First-principles data

Compound & Space group & System & Functional & Remark & Result & experimental value \\
\hline
AlGa2P2Sb & Cm & - & optB86b-vdW & - & computed band gap 0.8 eV & - \\
Al$_4$PAsSb$_2$ & R3m & +3.6% shear deformation between [1-100] and [11-20] & PET-MAD-S 1.6 (machine-learned potential) & without LO-TO splitting & top optical phonon 422 cm⁻¹ & - \\
KCa2InBr6 & R3 & - & HSE06 & - & volume 36 Å³ per atom & - \\
Al$_3$GaIn$_2$Sb$_6$ & P-4m2 & - & r2SCAN & - & volume 31 Å³ per atom & - \\
alpha-SnS & Pnma & - & vdW-DF3-opt1 & doubtful: it relaxed to a cell whose proportions differ from the given one's by over 8% & computed band gap 0.8 eV & band gap 1.06 eV (single crystal, 300 K, indirect, XPS and IPES) \\
GeSn2 & P3m1 & +4.5% uniaxial strain along [0001], other dimensions held & SevenNet-0 (machine-learned potential) & - & energy relative to the unstrained cell 10.72 meV/atom; uniaxial stress, positive in tension 2.223 GPa & - \\
LiScAuAl & F-43m & - & SCAN0 & - & computed band gap 1.3 eV & - \\
In2S3 & R-3c & - & HSE06 & - & lattice constant a 6.587 Å; lattice constant c 17.67 Å; density 4.890 g/cm³; mean distance to the nearest neighbour 2.561 Å; shortest distance from In to its first shell of neighbours 2.561 Å; longest distance from In to its first shell of neighbours 2.706 Å & a = 6.561, c = 17.57 Å (diffraction); In2S3 (β, I41/amd): density 4.61 g/cm³ \\
SnGeSi$_4$ & P3m1 & at 2 GPa & LDA & doubtful: the gap is so narrow that the bands may be crossed or inverted & computed band gap 0.0 eV & - \\
Ge$_2$Sn$_2$S$_3$Se & R3m & +1.12% shear deformation between [1-100] and [0001] & PBEsol & - & lowest optical phonon at the zone centre (negative if imaginary) 26.49 cm⁻¹ & - \\
rutile TaO$_2$ & - & - & HISS & - & computed band gap 0.0 eV & TaO2 (P42/mnm): band gap 0.3 eV (film, spectroscopic ellipsometry) \\
Ni8Sn & I4/mmm & - & SOGGA & - & net moment 0.3 μB per atom & - \\